cubic YbPd₂ [#227] / DFT-PBEsol (remark: doubtful: two programs disagree under PBEsol) / density of states within about 0.2 eV of the Fermi level: 0.637 states/eV per atom
orthorhombic Pd₃S [#63], +3% uniaxial strain along [100] / BLYP / density of states within about 0.2 eV of the Fermi level: 0.419 states/eV per atom
Sc3CoPt2 [P4/mmm], +1.5% biaxial strain in the (001) plane / SCAN / density of states within about 0.2 eV of the Fermi level: 0.373 states/eV per atom
BiSbS3 [C2/m] / DFT (LDA) / density of states within about 0.2 eV of the Fermi level: 0.219 states/eV per atom
tetragonal Hf₃Ga₂ [#127], +3% biaxial strain in the (001) plane / DFT-PBEsol / density of states within about 0.2 eV of the Fermi level: 0.904 states/eV per atom / mean in-plane stress, positive in tension: 2.026 GPa
tetragonal Ti₄NiRh [#123], -2% biaxial strain in the (001) plane / r2SCAN-L (remark: doubtful: the average over energy may be far from the value at the Fermi level itself, and can even change the other way) / density of states within about 0.2 eV of the Fermi level: 0.696 states/eV per atom
tetragonal PtB [#139], +1.8% shear strain between [110] and [001] / DFT-HSE06 / density of states within about 0.2 eV of the Fermi level: 0.072 states/eV per atom
D022 VAl₃ / DFT-HSE06 / density of states within about 0.2 eV of the Fermi level: 0.116 states/eV per atom
tetragonal B₂Sb₃N₄P [#119] / rMS-RPBEl / density of states within about 0.2 eV of the Fermi level: 0.304 states/eV per atom
tetragonal MgTaAu₆ [#123], +2.4% biaxial strain in the (100) plane / DFT-HSE06 / density of states within about 0.2 eV of the Fermi level: 0.368 states/eV per atom / energy relative to the unstrained cell: 0.177 meV/atom / mean in-plane stress, positive in tension: 0.888 GPa
VRuCrPt [Pmmm] / DFT-r2SCAN / density of states within about 0.2 eV of the Fermi level: 0.892 states/eV per atom / mean Fermi velocity: 4.263 10⁵ m/s
orthorhombic V₂Pt₃ [#71], at 1.5 GPa / DFT (LDA) / density of states within about 0.2 eV of the Fermi level: 0.835 states/eV per atom
Ba3Zn2Pb2Ge2 [Cm] / DFT-HSE06 / density of states within about 0.2 eV of the Fermi level: 0.122 states/eV per atom
URuGa5 [P4/mmm], +3.6% shear strain between [110] and [001] / DFT-PBEsol (remark: not the ground state) / density of states within about 0.2 eV of the Fermi level: 0.837 states/eV per atom / spin polarisation near the Fermi level: 7.00 % / largest spin moment on one atom: 1.302 μB / energy relative to the unstrained cell: 6.611 meV/atom / shear stress: 3.344 GPa
CaMg [Pnma] / r2SCAN+D4 / density of states within about 0.2 eV of the Fermi level: 0.508 states/eV per atom
Hf2ZrCo [Cmc21], -0.8% uniaxial strain along [100] / DFT-PBEsol / density of states within about 0.2 eV of the Fermi level: 1.133 states/eV per atom / energy relative to the unstrained cell: 0.428 meV/atom / uniaxial stress, positive in tension: -1.030 GPa
monoclinic Ni₃AgSb₂Bi [#8] / DFT-PBEsol / density of states within about 0.2 eV of the Fermi level: 0.456 states/eV per atom
CsCl-type PuS / DFT-PBEsol / density of states within about 0.2 eV of the Fermi level: 1.875 states/eV per atom / mean Fermi velocity: 1.064 10⁵ m/s / spin polarisation near the Fermi level: 89.91 % / shear modulus (Hill average): 49.77 GPa / Young's modulus (Hill average): 126.8 GPa / elastic constant C11: 163.6 GPa
orthorhombic Mn₂Ni₄PtPd [#47], +2.25% biaxial strain in the (001) plane, other dimensions held / DFT-r2SCAN / density of states within about 0.2 eV of the Fermi level: 0.568 states/eV per atom / spin polarisation near the Fermi level: -38.58 % / largest spin moment on one atom: 3.932 μB / energy relative to the unstrained cell: 14.98 meV/atom / mean in-plane stress, positive in tension: 7.932 GPa
MnCo3 [P63/mmc] / HISS / density of states within about 0.2 eV of the Fermi level: 0.172 states/eV per atom / spin polarisation near the Fermi level: 41.86 % / largest spin moment on one atom: 4.153 μB [observed: Co0.75Mn0.25 (alloy, Fm-3m): ordered moment 0.6 μB (for Co, average moment)]
Sr2Cu3GaSn4 [P-4m2], on the lattice of Sr2Ag3GaSn4 / r2SCAN-L (remark: doubtful) / density of states within about 0.2 eV of the Fermi level: 0.423 states/eV per atom
tetragonal CaAg₂Sn₂ [#139] / r2SCAN-L / density of states within about 0.2 eV of the Fermi level: 0.353 states/eV per atom
tetragonal MnFeSe₂ [#115], +3% uniaxial strain along [001], other dimensions held / rev-vdW-DF2 / density of states within about 0.2 eV of the Fermi level: 0.860 states/eV per atom / mean Fermi velocity: 2.379 10⁵ m/s / spin polarisation near the Fermi level: 8.31 % / largest spin moment on one atom: 1.735 μB / energy relative to the unstrained cell: 1.895 meV/atom / uniaxial stress, positive in tension: 1.097 GPa
tetragonal Pt₂Cu₃Al₅ [#123] / DFT-HSE06 / density of states within about 0.2 eV of the Fermi level: 0.203 states/eV per atom